DFT results

compound & space group & system & functional & remark & volume per atom [Å³ per atom] & experiment \\
\hline
C6Cl6 & P21/c & +0.5% biaxial strain in the (100) plane & r2SCAN+D3(BJ)-ATM & - & 18.6 & - \\
SrTlO$_{6}$Br & P312, trigonal & - & r2SCAN & doubtful: two programs disagree under PBEsol & 14.6 & - \\
LiAgGeN$_{2}$ & P$\bar{4}$m2, tetragonal & - & LDA & - & 11.7 & - \\
AuZnAs & F-43m & - & r2SCAN & - & 19.2 & - \\
SrSn5Te6 & C2/m & - & HSE06 & - & 33.2 & - \\
Sr$_{2}$Pt$_{3}$AuSn$_{4}$ & P$\bar{4}$m2, tetragonal & - & PBEsol & - & 23.1 & - \\
TaNiGa$_{2}$ & P4/mmm, tetragonal & - & MS2 & - & 14.0 & - \\
Na$_{2}$UO$_{4}$ & Cmmm, orthorhombic & - & MACE-MPA-0 (machine-learned potential) & - & 16.4 & Na2UO4 (Pccn): volume 14.49 Å³/atom (diffraction) \\
Sb2InSn & P4/mmm & - & PET-OMAD-S (machine-learned potential) & - & 27.8 & - \\
TaPt3 & Pm-3m & +2% biaxial strain in the (110) plane & r2SCAN & - & 16.0 & unstrained TaPt3 (Pmmn): volume 15.39 Å³/atom (diffraction) \\
In$_{3}$B$_{2}$As$_{5}$ & Imm2, orthorhombic & - & PET-OMAD-S (machine-learned potential) & - & 21.4 & - \\
KAgHgS$_{2}$ & C2/m, monoclinic & under biaxial strain of -3% in the (010) plane & SevenNet-l3i5 (machine-learned potential) & - & 27.4 & - \\